Computed values

formula, symmetry, method, remark, result, observed
Tl2CrFCl3, Immm, vdW-DF2, -, N(E) within ~0.2 eV of E_F 0.255 states/eV per atom; spin polarization near E_F 100 %; max. atomic spin moment m_s 3.803 μB, -
USbAs, P4/nmm, r2SCAN meta-GGA, doubtful, mean atomic volume 25.0 Å³ per atom, volume = 24.32 Å³/atom (diffraction)